Simulation summary

When LaNbO4 [Cmc21] is calculated with r2SCAN+D3(BJ) (remark: doubtful: it includes the strain energy of another functional's geometry), the formation enthalpy is -3.41 eV per atom. When Sr₂Li₂BrCl₅ [P1] is calculated with r2SCAN+rVV10, the formation enthalpy is -2.51 eV per atom. When BaPbBiTaO6 [Cm] is calculated with r2SCAN meta-GGA, the formation enthalpy is -2.33 eV per atom. We ran BLYP on Zn₂NiSi [I4/mmm] and found that its formation enthalpy is 0.11 eV per atom. We ran RPA@r2SCAN on InLaSi₂ [P3̄m1] and found that its formation enthalpy is -0.36 eV per atom. We ran SCAN+rVV10 on Ba4TeSeH4 [Cmmm] and found that its formation enthalpy is -1.25 eV per atom. When ScAlO₃ (scandium orthoaluminate) [P2₁/m] is calculated with DFT-LDA, the formation enthalpy is -3.62 eV per atom. When Al₂GaInB₂Sb₆ [Cm] is calculated with r2SCAN+SOC (remark: doubtful: it includes the strain energy of another functional's geometry), the formation enthalpy is 0.14 eV per atom. When SrCaMg4In2Sn2 [Amm2] is calculated with BEEF-vdW, the formation enthalpy is -0.32 eV per atom. We ran r2SCAN+rVV10 on In₂YSbTe₆ [Pm] and found that its formation enthalpy is -0.62 eV per atom. When ZrNiSi2 [P4mm] is calculated with PET-OMat-S (machine-learned potential), the formation enthalpy is -0.53 eV per atom. We ran MS2 on Li₂TiF₆ (lithium hexafluorotitanate) [P3̄1m] and found that its formation enthalpy is -3.27 eV per atom. We ran r2SCAN meta-GGA on Li2Be2PSb [P4mm] and found that its formation enthalpy is -0.43 eV per atom. We ran HSE06 hybrid DFT on La3P2Se [Immm] and found that its formation enthalpy is -2.01 eV per atom. When BaNb₂O₆ (barium metaniobate) [P4/mmm] is calculated with TM, the formation enthalpy is -2.90 eV per atom. We ran WC on TiSrCl₆ [R3̄m] (remark: doubtful: it relaxed to a cell whose proportions differ from the given one's by over 8%) and found that its formation enthalpy is -1.91 eV per atom. When InTi₂N [R3̄m] is calculated with OFR2, the formation enthalpy is -1.20 eV per atom. We ran r2SCAN meta-GGA on Zn₃Mg₂S₄Se [I4̄m2] and found that its formation enthalpy is -1.21 eV per atom. We ran r2SCAN+D3(BJ)-ATM+SOC on K4AuI2Cl [P2/m] and found that its formation enthalpy is -1.53 eV per atom. We ran GGA-PBEsol on HfGeSi₂O₈ [Immm] and found that its formation enthalpy is -2.56 eV per atom. We ran SevenNet-0 (machine-learned potential) on orthorhombic perovskite potassium metaniobate and found that its formation enthalpy is -2.48 eV per atom. Experiment gives KNbO3 (Amm2) a formation enthalpy of -1336 kJ/mol, or -2.769 eV/atom (orthorhombic perovskite, powder, 298 K, oxide melt solution calorimetry with thermochemical cycle). We ran MS-B86bl on FeB₂O₄ [C2/c] (remark: not the ground state) and found that its formation enthalpy is -1.90 eV per atom. We ran DFT-LDA on NbW₂TiC₂ [Pm] (remark: doubtful: it includes the strain energy of another functional's geometry) and found that its formation enthalpy is -0.44 eV per atom. We ran PET-MAD-S 1.6 (machine-learned potential) on PtPdSc₂Ca [Cmcm] and found that its formation enthalpy is -0.86 eV per atom.